Calculated properties

We ran PBEsol on the HfCoNiSi2 (100) surface (I-4m2) (film thickness 5.5 Å) and found that its electron work function is 4.66 eV. We ran LDA on the (110) surface of L10 MnGa (P4/mmm) (5.6 Å film) and found that its avg. NN distance rNN is 2.528 Å, its vertical distance between the film's topmost and bottommost nuclei is 3.979 Å and its minimum atomic pair distance r_min is 2.489 Å. When the point defect Al_Si (site 1 of 2) in 4H-SiC ((0001)-oriented, in-plane biaxial strain of +1%, 1 of 16 sites doped) is calculated with PET-OMat-S+D3(BJ) (machine-learned potential), the substitutional energy is 1.50 eV. When a (110)-oriented surface of wakefieldite (YVO4) (film thickness 10.1 Å) is calculated with HSE06, the ionization potential (IP) is 8.61 eV. When the WGe2 (100) surface (I4/mmm) (film thickness 8.4 Å) is calculated with PBE, the electron work function is 4.68 eV. When the neutral point defect V_Si (site 3 of 3) in Si6C5Ge (P31m) (36-atom cell, μi = μi(pure element)) is calculated with r²SCAN, the defect formation enthalpy ΔHf is 3.08 eV. When ZrSn3Si4S2O14 (Pm) is calculated with LDA, the electron effective mass is 0.37 m_e. When the (110) surface of Li2AuGa (F-43m) (4.4 Å film) is calculated with LDA, the density of states N(E) averaged over approximately EF ± 0.2 eV is 0.261 states/eV per atom. When InGa3N4 (P63mc) is calculated with HSE06, the computed largest energy gap near the Fermi level is 2.334 eV and the computed HOMO-LUMO gap is 2.334 eV. Experiment gives In0.25Ga0.75N (alloy, wurtzite, P63mc) a band gap of 2.71 eV (film, spectroscopic ellipsometry). When the orthorhombic PtSi (010) surface (Pnma) (film thickness 3.6 Å) is calculated with LDA (remark: doubtful), the density of states N(E) averaged over approximately EF ± 0.4 eV is 0.541 states/eV per atom. We ran PBE+D3(BJ) on HfPt2Se2S3Te (Cm) (remark: doubtful) and found that its density of states N(E) averaged over approximately EF ± 0.4 eV is 0.193 states/eV per atom. When a sheet of PtSSe is calculated with HSE06 (remark: doubtful), the ionization potential (IP) is 6.93 eV. We ran PBE on ordered PbHf0.5Ti0.5O3 (R3m) and found that its lattice parameter along the a axis is 5.750 Å, its lattice constant c is 14.28 Å, its crystallographic density Dx is 8.973 g/cc and its avg. NN distance rNN is 2.073 Å. We ran PBE on the ordered Si1.5Sn0.5C (11-20) surface (P3m1) (film thickness 3.5 Å) and found that its electron work function is 4.36 eV. We ran PBE on a neutral P vacancy (next to 1 Al and 3 In) in In2Ga2AlP5 (Cm) (30-atom cell, from the pure elements) and found that its defect formation enthalpy ΔHf is 2.30 eV. We ran PBE on the neutral point defect Li_i in Ge5Si (Cm) (in-plane biaxial strain of +1.5%, (11-20) orientation (pseudocubic {110}), 24-atom simulation cell, Ge-rich growth conditions) (remark: doubtful) and found that its defect formation enthalpy ΔHf is -0.03 eV. When a neutral Zr vacancy (4-fold site) in Zr3GeO8 (I-42m) (24-atom cell) is calculated with r²SCAN, the mean radial displacement of the defect's first coordination shell (positive outward) is -0.033 Å and the displacement d_max of the most displaced host atom is 0.313 Å. We ran HSE06@PBE on the Na3AlGeSe (010) surface (Ima2) (film thickness 20.6 Å) and found that its computed electronic band gap is 0.95 eV. When the t-HfO2 (100) surface (film thickness 7.1 Å) is calculated with PBEsol, the ionization potential (IP) is 5.87 eV. We ran HSE06@PBE on the In2AlPAs2 (010) surface (Cm) (film thickness 8.2 Å) and found that its computed lowest direct bandgap is 2.090 eV. When the neutral point defect V_Cd in MgCdZnO3 (P3m1) (24-atom simulation cell) is calculated with BLYP, the total magnetization of the cell is 2 μ_B and the highest spin moment of any atom is 0.241 μ_B. When MgZn2S2Se (I-4m2) is calculated with PBE+D3(BJ), the electron effective mass is 0.17 m_e. When the ordered AlP0.5As0.5 (11-20) surface (R3m) (film thickness 5.9 Å) is calculated with PBEsol, the computed electronic band gap is 0.26 eV. When Cl substituting for Se in CdZnSSe (P3m1) (1 in 9) is calculated with PET-OMAD-S (machine-learned potential), the substitutional energy is -0.27 eV. When the α-ThSi2-type LaSi2 (100) surface (film thickness 4.3 Å) is calculated with r²SCAN+SOC (remark: doubtful), the density of states N(E) averaged over approximately EF ± 0.2 eV is 0.239 states/eV per atom. When the neutral point defect V_In (site 1 of 4) in ordered InTe0.5Se0.5 (Pmn21) (32-atom simulation cell) is calculated with r²SCAN+D3(BJ), the mean radial displacement of the defect's first coordination shell (positive outward) is -0.351 Å and the displacement d_max of the most displaced host atom is 1.648 Å. We ran PBE on the point defect O_N in Al2GaBNP3 (Amm2) (1/4 substitution) (remark: doubtful) and found that its total magnetization of the cell is 0.109 μ_B and its highest spin moment of any atom is 0.058 μ_B. We ran PBEsol on the (001) surface of MnP-type PdGe (Pnma) (9.3 Å film) and found that its electron work function is 4.57 eV. We ran PET-OMAD-S (machine-learned potential) on the RhAuPb4 (100) surface (I422) (film thickness 7.0 Å) and found that its γ_surf is 0.45 J/m^2. When the point defect Cl_Te in PtSeTe (P3m1) (1/9 substitution) is calculated with LDA, the density of states N(E) averaged over approximately EF ± 0.4 eV is 0.371 states/eV per atom. When the neutral point defect Sc_i in ScSb3Se4Te2 (Cm) (30-atom cell, μi = μi(pure element)) is calculated with PBE+D3(BJ), the defect formation enthalpy ΔHf is -0.79 eV. We ran LDA on the Au2AgSn (11-20) surface (P-6m2) (film thickness 6.2 Å) and found that its electron work function is 4.74 eV.